DFT results

As measured, unstrained PbSiO3 (P2/c) has a volume of 14.79 Å³/atom (diffraction). Calculations on PbSiO3 in Pm-3m (-4.5% biaxial strain in the (001) plane) with BLYP yield a volume of 10.8 Å³ per atom.
With vdW-DF3-opt1, we obtain for trigonal Hf₂Pt₂Se₇Te in P3m1, #156 a volume of 23.2 Å³ per atom.
With r2SCAN+D3(BJ), we obtain for rhombohedral Cl₆CuNa₂Rh in R3, #146 a volume of 21.8 Å³ per atom.
Calculations on monoclinic H₄Na₄S₃Te in Cm, #8 with MACE-MPA-0+D3(BJ) (machine-learned potential) yield a volume of 18.2 Å³ per atom.
Calculations on Nb2PtAl3 in Cmmm with DFT-LDA yield a volume of 15.4 Å³ per atom.
With HSE06 hybrid DFT, we obtain for cubic As₄Si₃ in Fd3̄m, #227 a volume of 19.6 Å³ per atom.
Calculations on Lu4SnC2Sb in P-6m2 with HSE12s yield a volume of 20.7 Å³ per atom.
With PET-MAD-S 1.6 (machine-learned potential), we obtain for trigonal HfN₆WZr₄ in P3m1, #156 a volume of 11.6 Å³ per atom.
With HSE06 hybrid DFT, we obtain for tetragonal ordered Sc₀.₈Ga₀.₂N in I4/m, #87 a volume of 11.0 Å³ per atom.
Calculations on trigonal BaCa₂P₂ in P3̄m1, #164 with HSE06 hybrid DFT yield a volume of 30.8 Å³ per atom.
Calculations on orthorhombic Co₅Si in Cmmm, #65 with r2SCAN meta-GGA (remark: doubtful) yield a volume of 10.9 Å³ per atom.
With DFT-LDA, we obtain for orthorhombic AgRhVW in Pmmm, #47 a volume of 14.1 Å³ per atom.